rubidium iron selenide Rb2FeSe2 (space group Ibam) / DFT-r2SCAN / density: 4.002 g/cc / mean distance to the closest neighbouring atom: 2.859 Å / a: 7.310 Å / lattice parameter b: 13.77 Å / lattice constant c: 6.345 Å / average Rb-site bond length (10 nearest neighbors): 3.640 Å
LiH3O2 (space group C2/m), -1.5% biaxial strain in the (001) plane / DFT (LDA) / energy relative to the unstrained structure: 0.638 meV atom⁻¹ / mean biaxial stress (tension positive): -0.973 GPa
Ge3Si2C (space group P3m1), +3% shear strain between [11-20] and [0001] / r2SCAN+rVV10 / density of states within about 0.2 eV of the Fermi energy: 0.098 states/eV per atom
Lu2SiSe (space group R-3m) / SCAN / density of states within about 0.2 eV of the Fermi energy: 0.162 states/eV per atom / mean carrier speed at the Fermi energy: 5.771 10⁵ m/s
Rb2In2As2O (space group C2/m) / DFT-HSE06 / a: 13.06 Å / lattice parameter b: 4.299 Å / lattice constant c: 8.149 Å / density: 4.794 g/cc / mean distance to the closest neighbouring atom: 2.546 Å / conventional-cell β: 121.0 deg
intermetallic ScNb4Fe5 (space group P4/mmm) / MACE-MPA-0 (machine-learned potential) / volume per atom: 14.6 Å³ per atom
Y3AlO6 (space group R3) / MACE-MPA-0 (machine-learned potential) / modulus of rigidity (Hill average): 68.28 GPa / VRH-averaged elastic modulus E: 177.9 GPa / elastic stiffness constant C11: 277.1 GPa / elastic stiffness constant C12: 136.6 GPa / elastic stiffness constant C13: 92.49 GPa / elastic stiffness constant C33: 194.4 GPa
Hf4MgC2As (space group P-6m2), +0.8% uniaxial strain along [0001] / TASK / density of states within about 0.2 eV of the Fermi energy: 0.441 states/eV per atom
intermetallic DyLuNi2Ga4 (space group Amm2) / DFT-HSE06 (remark: not the ground state) / magnetic moment: 0.67 Bohr magnetons per atom
intermetallic FeIn4 (space group Im-3m) / DFT-PBEsol / enthalpy of formation: 0.04 eV atom⁻¹
intermetallic FePtNiCu (space group I-4m2) / DFT-PBEsol / density: 12.73 g/cc / mean distance to the closest neighbouring atom: 2.566 Å / a: 3.700 Å / lattice constant c: 7.111 Å / average Ni-site bond length (12 nearest neighbors): 2.583 Å
scheelite-type PbWO4 (space group I41/a), +0.5% uniaxial strain along [001] / DFT-PBEsol / volume per atom: 14.8 Å³ per atom [measured: unstrained PbWO4 (I41/a): volume = 15.28 Å³/atom (diffraction)]
molybdenum aluminum oxide MoAlO2 (space group R-3m) / mBEEF / computed energy gap: 0.00 eV
Si3Ge6C (space group R3m), -2% uniaxial strain along [0001] / GFN1-xTB (tight binding) / computed energy gap: 0.00 eV
silver antimony ditelluride (AgSbTe2) (space group Amm2) / SOGGA / polycrystalline transverse sound velocity: 1.641 km/s / Debye temperature Θ_D from the average sound velocity: 185.5 K [measured: AgSbTe2 (alloy, Fm-3m): transverse speed of sound = 1.629 km/s (97% dense, ultrasonic pulse-echo)]
barium calcium sulfide Ba2CaS3 (space group P-3m1) / vdW-DF-cx / enthalpy of formation: -2.42 eV atom⁻¹
C3H5NTe2 (space group P-1), at 4 GPa / evGW@r2SCAN / computed energy gap: 2.96 eV
intermetallic Hf6InBi (space group Pm-3) / DFT-PBEsol / enthalpy of formation: -0.11 eV atom⁻¹
zirconium tungsten tin sulfide ZrWSnS6 (space group Cm) / r2SCAN+D3(BJ) / computed energy gap: 0.00 eV
Ru2PtAl3 (space group P4/mmm), at 10 GPa / PBEsol+SOC / density of states within about 0.2 eV of the Fermi energy: 0.471 states/eV per atom
intermetallic Fe8Sn (space group I4/mmm) / DFT-r2SCAN (remark: doubtful: it includes the strain energy of another functional's geometry) / enthalpy of formation: 0.15 eV atom⁻¹
AcAgTeO6 (space group P312) / DFT-PBEsol / reflectivity R(λ = 589 nm): 24.58 % / index of refraction n for 589 nm light: 1.888 / imaginary refractive index (589 nm): 1.294 / index of refraction n for 193 nm light: 2.110 / imaginary refractive index (193 nm): 0.407
intermetallic Sc5NiAg4 (space group P4/mmm) / DFT-r2SCAN / enthalpy of formation: -0.31 eV atom⁻¹
europium(III) oxybromide (EuOBr) (space group P4/nmm), +2.4% uniaxial strain along [001] / r2SCAN+D3(BJ) / magnetic moment: 2.00 Bohr magnetons per atom